{"compound": "Ca3Cu2", "space_group": "Immm, no. 71", "method": "HSE06", "computed band gap [eV]": 0.00}
{"compound": "DyFe2O6", "space_group": "P-31m, no. 162", "method": "CHGNet 0.3.0 (machine-learned potential)", "c44 [GPa]": 45.38, "ν_H": 0.401, "aggregate compressional wave velocity V_P [km/s]": 5.049, "S-wave velocity of the polycrystalline material [km/s]": 2.055, "Debye temperature from elastic constants [K]": 303.4}
{"compound": "B5N2PAs2", "space_group": "Cm, no. 8", "method": "PET-OMat-S (machine-learned potential)", "remark": "without LO-TO splitting", "highest phonon wavenumber at q = 0 (without LO–TO splitting) [cm-1]": 886}
{"compound": "RePd2PtO6", "space_group": "Cmmm", "method": "PBEsol+DMFT", "maximum dynamically screened moment of a d shell in the paramagnetic state [μ_B]": 0.840, "maximum short-time (τ = 0) d-shell moment [μ_B]": 1.320, "quasiparticle mass enhancement factor m*/m_b": 2.456}
{"compound": "CuTaGe", "space_group": "I4/mmm, no. 139", "method": "TM", "remark": "doubtful: the cell isn't fully relaxed", "formation energy from the elements [eV per atom]": -0.29}
{"compound": "Bi2S2Te", "space_group": "C2/m", "method": "rVV10", "remark": "doubtful: it relaxed to a cell whose proportions differ from the given one's by over 8%", "atomic volume [Å3/atom]": 29.7}
{"compound": "In3GaPSb3", "space_group": "Pm, no. 6", "system": "+1.5% shear strain between [001] and [010]", "method": "r²SCAN", "mean nearest-neighbor separation [angstrom]": 2.631, "shortest center-to-vertex distance in the P coordination polyhedron [angstrom]": 2.451, "longest P bond length in the first coordination shell [angstrom]": 2.672}
{"compound": "In2SbGaAlAs5", "space_group": "Cm, no. 8", "system": "+4.5% uniaxial strain along [001]", "method": "r²SCAN", "computed smallest valence-to-conduction band gap at the same k-point [eV]": 0.906}
{"compound": "In3GaSe3S", "space_group": "R3m, no. 160", "system": "at 2 GPa", "method": "HSE06+D3(BJ)", "computed band gap [eV]": 1.31}
{"compound": "kawazulite (Bi2Te2Se)", "system": "+1.5% uniaxial strain along [1-100]", "method": "evGW@r2SCAN", "computed smallest valence-to-conduction band gap at the same k-point [eV]": 0.613, "experimental value": "unstrained Bi2Te2Se (kawazulite, rhombohedral tetradymite-type, R-3m): band gap = 0.3 eV (single crystal, 295 K, infrared reflectance with Kramers-Kronig analysis)"}
{"compound": "V2O5", "space_group": "P-1, no. 2", "system": "+2% uniaxial strain along [100]", "method": "rVV10", "lowest Γ-point phonon frequency excluding acoustic modes (imaginary reported as negative) [cm-1]": 72.60}
{"compound": "Mg3Te2S", "space_group": "Cm, no. 8", "method": "LDA", "remark": "doubtful: it includes the strain energy of another functional's geometry", "ΔH_mix relative to MgTe (R-3m) and MgS (R-3m) [meV per atom]": 29.67}